1. ordered Hf0.5Zr0.5O2 [Pmmn], (100)-oriented surface, 7.2 Å thick layer: PBE IP 5.94 eV
2. copper mercury carbide Cu3HgC [R-3m], gold substituting for mercury, 1 out of 7: PBE substitutional energy -0.50 eV
3. TaTiAl6 [P-6m2], neutral Al vacancy (site 2 of 2), 24-atom cell: PBEsol mean density of states in a window of roughly ±0.4 eV centred on EF 0.540 states/eV per atom
4. InGaPSb [Pmm2], neutral P-on-Sb antisite, under -1.6% of biaxial strain in the (001) plane (on the ordered crystal's own axes), 32-atom cell: PBE mean outward NN displacement Δr around the defect -0.206 angstrom, maximum change in position of a host atom 0.212 angstrom
5. Co6FeMnNi6Pt2 [I-42m]: PBE mean density of states in a window of roughly ±0.4 eV centred on EF 1.237 states/eV per atom, spin polarization near EF -36.85 %, maximum spin magnetic moment on a single atom 2.795 Bohr magnetons
6. Ta, thin film exposing the (110) face, ca. 14 Å thick: PBEsol a-axis length 3.281 angstrom, lattice parameter b 4.640 angstrom, nearest-neighbor distance averaged over all atoms 2.794 angstrom, vertical distance between the top and bottom atoms 11.43 angstrom
7. AsGa2In4P2Sb3 [P1]: LDA energy of mixing ΔE_mix (reference states: In4Ga2P3Sb3 and In4Ga2As3Sb3, both in space group C2) -0.602 meV atom⁻¹
8. As5GaIn5Sb [Cm]: PBEsol+D3(BJ) calculated bandgap 0.00 eV
9. CaCu2ZrSn2 [R3m], (11-20) surface, 4.5 Å film: PBE nearest-neighbor distance averaged over all atoms 2.639 angstrom, film thickness measured between the outermost atomic centers 2.835 angstrom, shortest interatomic contact 2.527 angstrom
10. KNiPS4 [P42/mnm], Ba substituting for K, 1 in 4: PBEsol (remark: doubtful: the moment doesn't fit the electron count, so bands are partly filled on this k-mesh) total magnetization of the cell 0.778 Bohr magnetons, maximum spin magnetic moment on a single atom 0.177 Bohr magnetons
11. Cs2I6Sn double perovskite: PBEsol cell volume per atom 42.9 A^3/atom; vs observed: volume 43.67 Å³/atom (293 K, diffraction)
12. Sn2SiGeO8 [Immm]: PBE mh* (harmonic average over directions) 1.568 m₀, modulus of rigidity (Hill average) 104.1 GPa, VRH-averaged elastic modulus E 263.8 GPa, highest phonon frequency at q = 0 for the cell used in the calculation 760.4 1/cm
13. ordered Cd0.5Zn0.5O [P3m1], nitrogen substituting for oxygen (next to 1 Cd and 3 Zn), doped with 12.5% nitrogen: PBE (remark: doubtful) total magnetization of the cell 0.970 Bohr magnetons, maximum spin magnetic moment on a single atom 0.366 Bohr magnetons
14. beta-O3Sb2, (001)-oriented surface, 10.8 Å thick layer: PBEsol electron affinity 3.45 eV
15. AgReO4 [I41/a], (001) surface, 11.3 Å film: HSE06@PBE IP 8.44 eV
16. As2CuP2Pd5 [Fmm2]: LDA (remark: doubtful: it includes the strain energy of another functional's geometry) formation enthalpy -0.18 eV per atom